RhCuGa4 (space group #141) by r2SCAN → CIE 1976 lightness 81, CIELAB a* (+ red, − green) 7, yellowness (b*) 3, chroma (C*_ab) 7
CaYZn2 (space group P4/mmm) by r2SCAN → Im ε_inter at ħω = 3 eV 13, Im ε_inter at ħω = 5 eV 4.3
CaAuZn (space group #44) by r2SCAN → V_zz(Zn) 3.31 ×10²¹ V/m², EFG asymmetry parameter η at the Zn site 0.19, magnitude of e²qQ/h at the Zn site 9.75 MHz, highest Zn NQR frequency 2.90 MHz
RbBa2PuBr8 (space group #47) by r2SCAN+rVV10 → effective mass of electrons 38.00 mₑ
Ba2BiNbO6 (space group #12) by HSE06 → computed bandgap energy 3.1 eV; vs lab value: Ba2BiNbO6 (double perovskite, R-3): band gap 2.8 eV (film, 300 K, UV-vis-NIR absorption)
Mg2Pd4Pt3 (space group #12) by r2SCAN → distance between nearest platinum atoms 2.73 Å, nearest-neighbour bond length d(Mg–Pd) 2.74 Å, nearest-neighbour bond length d(Mg–Pt) 2.74 Å, nearest-neighbour bond length d(Pd–Pt) 2.76 Å
ZrPdPtZn (space group #119) by r2SCAN → total DOS at the Fermi energy calculated with SOC 0.27 per eV per atom
La8Ge3PTe4 (space group #166) by r2SCAN+rVV10 → DOS(E_F) 0.20 per eV per atom